Computed values

Formula	Space group	System	lab value	Theory	Total magnetic moment per atom [μ_B/atom]
Co2 Fe1 Sn1	P4/mmm, no. 123	+0.8% biaxial strain in the (001) plane	Co2 Fe1 Sn1 (Fm-3m): saturation moment per atom 1.295 μB (film, 5 K, magnetometry)	PBEsol+SOC	1.3
Br4 Fe1	I-42m, no. 121	-	-	PBEsol+SOC	0.8